Computed values

At the PET-MAD-S 1.6 (machine-learned potential) level, Ca3HgF8 in Pm-3m shows an average κ$_L$ at room temperature of 3.348 W/(m·K) and a mean κ$_{lat}$ of the monoisotopic crystal at room temperature of 3.356 W/(m·K).
At the PBEsol level, orthorhombic lanthanum orthotantalate in #36 shows a mean electronic dielectric constant ε$_∞$ of 5.151 and an isotropically averaged refractive index n(λ → ∞) of 2.270. When LaTaO4 (monoclinic P21/c) is measured, the electronic permittivity is 4.63 (ceramic, 300 K, infrared reflectivity fit).
At the r2SCAN+SOC level, trigonal AuSnSb in #156 shows a density of states N(E) averaged over approximately E$_F$ ± 0.2 eV of 0.424 states/eV per atom and a ⟨v$_F$⟩ of 10.93 10⁵ m/s.
According to rVV10, monoclinic PtPdTe$_3$Se in #8 has a density of states N(E) averaged over approximately E$_F$ ± 0.4 eV of 0.471 states/eV per atom.
At the HISS level, Na2MoO2S2 in C2/c (remark: doubtful: it relaxed to a cell whose proportions differ from the given one's by over 8%) shows a computed energy gap of 3.41 eV.
At the HSE06 level, Cu2ZnBr4 in I-42m shows a computed min. direct gap of 2.883 eV.
According to r2SCAN, monoclinic Cd$_3$In$_2$GaP$_3$Se$_3$ in #8 (P = 1 GPa) has a lowest zone-center optical phonon frequency (negative if imaginary) of 43.77 cm-1.
According to PBEsol, rhombohedral Cs$_3$WO$_3$F$_3$ in #146 has a stiffness matrix element C33 of 34.02 GPa, a stiffness matrix element C44 of 13.72 GPa, a Poisson's ratio (Hill) of 0.365, an aggregate compressional wave velocity V$_P$ of 2.835 km s⁻¹, a transverse sound velocity v$_t$ of the polycrystalline aggregate of 1.307 km s⁻¹ and a Θ$_D$ (elastic) of 158.5 K.